Within PBEsol, cubic perovskite KNbO₃ (+1.2% uniaxial strain along [111]) (remark: without LO-TO splitting) is found to have a highest-frequency Γ mode without LO–TO splitting of 492 cm⁻¹. Measurements on unstrained KNbO3 (cubic, Pm-3m) find a highest zone-centre phonon of 815 cm⁻¹ (1180 K, LO3 mode, IR reflectance).
Within PBEsol, WN (space group P63mc) (remark: without LO-TO splitting) is found to have a highest-frequency Γ mode without LO–TO splitting of 730 cm⁻¹.
Within SevenNet-l3i5 (machine-learned potential), ζ-CrZn₁₃ (remark: without LO-TO splitting) is found to have a highest-frequency Γ mode without LO–TO splitting of 267 cm⁻¹.
cubic diamond (C) was studied in r2SCAN+rVV10 (remark: without LO-TO splitting), where its highest-frequency Γ mode without LO–TO splitting equals 1326 cm⁻¹. Experiment gives C (Fd-3m) a highest zone-centre phonon of 1332 cm⁻¹ (diamond, single crystal, Raman).
Within PET-MAD-S 1.6 (machine-learned potential), WC-type MoP (remark: without LO-TO splitting) is found to have a highest-frequency Γ mode without LO–TO splitting of 369 cm⁻¹. In the lab, it shows a highest zone-centre phonon of 409 cm⁻¹ (single crystal, Raman at room temperature).
Within rigid-ion Morse (force field), cubic O₃SrTi (space group Pm3̄m) (at 20 GPa) (remark: without LO-TO splitting) is found to have a highest-frequency Γ mode without LO–TO splitting of 800 cm⁻¹. As measured, O3SrTi (cubic perovskite, Pm-3m) at ambient pressure has a highest zone-centre phonon of 546 cm⁻¹ (earlier experimental reports).
rhombohedral BiO₂Rb (space group R3̄m) was studied in MACE-MPA-0 (machine-learned potential) (remark: without LO-TO splitting), where its highest-frequency Γ mode without LO–TO splitting equals 358 cm⁻¹.
α-PbO2-type O₂Si was studied in PBEsol (remark: without LO-TO splitting), where its highest-frequency Γ mode without LO–TO splitting equals 903 cm⁻¹. Experimentally, O2Si (rutile (stishovite), P42/mnm) has a highest zone-centre phonon of 967 cm⁻¹ (Raman scattering).
Within PET-OMat-S (machine-learned potential), cubic H₃KMn (space group Pm3̄m) (remark: without LO-TO splitting) is found to have a highest-frequency Γ mode without LO–TO splitting of 998 cm⁻¹.
Within LDA, α′-CoFe (remark: without LO-TO splitting) is found to have a highest-frequency Γ mode without LO–TO splitting of 238 cm⁻¹.
NaCuSe (space group P4/nmm) (+2% uniaxial strain along [110], other dimensions held) was studied in PBEsol (remark: without LO-TO splitting), where its highest-frequency Γ mode without LO–TO splitting equals 187 cm⁻¹.
Within PBEsol, orthorhombic NiSi (space group Pmmn) (-1.5% uniaxial strain along [001]) (remark: without LO-TO splitting) is found to have a highest-frequency Γ mode without LO–TO splitting of 441 cm⁻¹. When NiSi (Pnma) is measured, the highest zone-centre phonon is 398 cm⁻¹ (film, Raman scattering at room temperature).
tetragonal AsMgNa (space group P4/nmm) (-1.5% uniaxial strain along [001]) was studied in PBE (remark: without LO-TO splitting), where its highest-frequency Γ mode without LO–TO splitting equals 304 cm⁻¹.
Within PBE, tetragonal HfO₄Zr (space group P4̄m2) (+2.4% biaxial strain in the (001) plane) (remark: without LO-TO splitting) is found to have a highest-frequency Γ mode without LO–TO splitting of 610 cm⁻¹.
cubic InN (-1% uniaxial strain along [111]) was studied in GFN1-xTB (tight binding) (remark: without LO-TO splitting), where its highest-frequency Γ mode without LO–TO splitting equals 428 cm⁻¹. As measured, InN (F-43m) has a highest zone-centre phonon of 457 cm⁻¹ (film, Raman scattering).
cubic MoNiSi (space group F4̄3m) was studied in PBE (remark: without LO-TO splitting), where its highest-frequency Γ mode without LO–TO splitting equals 284 cm⁻¹.
orthorhombic AsGaIn₂N₂ (space group Imm2) was studied in PBEsol (remark: without LO-TO splitting), where its highest-frequency Γ mode without LO–TO splitting equals 508 cm⁻¹.
A nanosheet of PbSe (on the lattice of SnSe) was studied in PW91 (remark: doubtful: a control may not isolate what it is meant to, or may not be quite as described; without LO-TO splitting), where its highest-frequency Γ mode without LO–TO splitting equals 162 cm⁻¹.
Within PET-OMat-S (machine-learned potential), orthorhombic HfNbO₈VW (space group Pmmm) (remark: without LO-TO splitting) is found to have a highest-frequency Γ mode without LO–TO splitting of 742 cm⁻¹.
Within PBE, rhombohedral S₈Sn₃Zr (space group R3̄m) (+1.6% uniaxial strain along [0001], other dimensions held) (remark: without LO-TO splitting) is found to have a highest-frequency Γ mode without LO–TO splitting of 312 cm⁻¹.
rhombohedral Au₃Fe₃O₈ (space group R32) was studied in PET-OMat-S (machine-learned potential) (remark: without LO-TO splitting), where its highest-frequency Γ mode without LO–TO splitting equals 608 cm⁻¹.
monoclinic Cd₂SSe₃Zn₂ (space group Pm) was studied in SevenNet-l3i5 (machine-learned potential) (remark: without LO-TO splitting), where its highest-frequency Γ mode without LO–TO splitting equals 270 cm⁻¹.
Within PBEsol, rock-salt BaTe (space group Fm3̄m) (-3% uniaxial strain along [111]) (remark: without LO-TO splitting) is found to have a highest-frequency Γ mode without LO–TO splitting of 99 cm⁻¹.
cubic perovskite CdCsF₃ (+2% biaxial strain in the (001) plane, other dimensions held) was studied in SevenNet-0 (machine-learned potential) (remark: without LO-TO splitting), where its highest-frequency Γ mode without LO–TO splitting equals 319 cm⁻¹.